Calculations on Ge2HfNi4Si2Zr2 (Immm) with GAM yield an average volume per atom of 14.2 Å^3/atom.

With PET-OMAD-S (machine-learned potential), we obtain for CuSSc2 (Cmcm) an average volume per atom of 17.2 Å^3/atom.

Calculations on Zr3Te2Se (R32) with optPBE-vdW yield an average volume per atom of 23.3 Å^3/atom.

Calculations on ordered Rb0.5K0.5CuH2 (F-43m) with MACE-MPA-0 (machine-learned potential) yield an average volume per atom of 14.8 Å^3/atom.

With vdW-DF-cx, we obtain for AgIn2PTe2 (I-4m2) an average volume per atom of 31.4 Å^3/atom.

With DFT (PBEsol), we obtain for In2GaP2Sb (Imm2) an average volume per atom of 26.2 Å^3/atom.

Calculations on RhNiSi2Ge2 (Cm) with DFT (PBEsol) yield an average volume per atom of 15.0 Å^3/atom.

With SOGGA, we obtain for Co2Ge3Hf3 (Cmcm) an average volume per atom of 15.4 Å^3/atom.

Calculations on SrSiV2O8 (P-3) with DFT (r2SCAN) yield an average volume per atom of 13.3 Å^3/atom.

With rVV10, we obtain for Hf3S2Se8Ta2 (Cm) an average volume per atom of 23.9 Å^3/atom.

With DFT (PBEsol), we obtain for La2Ir2AlGa2 (Cm) an average volume per atom of 20.1 Å^3/atom.

With MACE-MPA-0 (machine-learned potential), we obtain for Al3In2O8 (C2/m) an average volume per atom of 10.9 Å^3/atom.

Calculations on ordered Sn0.5Si0.5C3 (I-4) with DFT (PBEsol) yield an average volume per atom of 8.8 Å^3/atom.

Calculations on AsB2Ga2In2Sb5 (Pmm2) with PET-OMAD-S (machine-learned potential) yield an average volume per atom of 25.2 Å^3/atom.

Calculations on I4K2Pt (P4/mmm) with MACE-MPA-0+D3(BJ) (machine-learned potential) yield an average volume per atom of 41.5 Å^3/atom.

Calculations on Ga6In2As7Sb (Cm) with DFT (PBEsol) yield an average volume per atom of 24.9 Å^3/atom.

Calculations on ordered MgZn0.25Cd0.75LaIn (P-43m) with hybrid DFT (HSE06) (remark: doubtful: the cells may be in different spin or electronic states, so their differences needn't come from the stated change) yield an average volume per atom of 26.0 Å^3/atom.

Calculations on BaCdO8SSe (P1) with MACE-MPA-0 (machine-learned potential) yield an average volume per atom of 14.9 Å^3/atom.

With SevenNet-0 (machine-learned potential), we obtain for Pb3GeSi4C4Sn4 (C2) (remark: doubtful: it relaxed to a cell whose proportions differ from the given one's by over 8%) an average volume per atom of 20.8 Å^3/atom.

Calculations on ordered CdTe0.75Se0.25 (P-43m) with BLYP yield an average volume per atom of 36.1 Å^3/atom.

Calculations on ordered Sn0.375Si0.125Ge0.5C (Fmm2) with DFT (PBEsol) yield an average volume per atom of 13.1 Å^3/atom.

Calculations on Ir3RuO8 (R-3) with MACE-MPA-0 (machine-learned potential) yield an average volume per atom of 10.1 Å^3/atom.

Calculations on Ta2SnO6 (C2/m) with hybrid DFT (HSE06) yield an average volume per atom of 14.6 Å^3/atom. Experiment gives Ta2SnO6 (Cc) a volume of 12.85 Å³/atom (diffraction).

Calculations on Mg4ScSe5 (I4/mmm) with DFT (r2SCAN) yield an average volume per atom of 20.6 Å^3/atom.

Calculations on Zr12AlGaO2 (R-3) with SevenNet-0 (machine-learned potential) yield an average volume per atom of 20.0 Å^3/atom.

With DFT-LDA, we obtain for CoFe (Pm-3m) an average volume per atom of 10.6 Å^3/atom. Measurements on it find a volume of 11.66 Å³/atom (diffraction).

Calculations on Ge2HfTa2 (P4/mbm) with DFT (r2SCAN) yield an average volume per atom of 17.1 Å^3/atom.

Calculations on Ba5Ca (P4/mmm) with PET-OMat-S (machine-learned potential) yield an average volume per atom of 60.2 Å^3/atom.

With hybrid DFT (HSE06), we obtain for O6SnV2 (Cm) an average volume per atom of 11.1 Å^3/atom.

With DFT (r2SCAN), we obtain for Fr2NiH3F (Fmm2) an average volume per atom of 24.2 Å^3/atom.

With PET-MAD-S 1.6 (machine-learned potential), we obtain for Au4Cu5Pt (P4/mmm) an average volume per atom of 14.4 Å^3/atom.

Calculations on AlCr2Mn3 (P4/mmm) with DFT (r2SCAN) yield an average volume per atom of 11.2 Å^3/atom.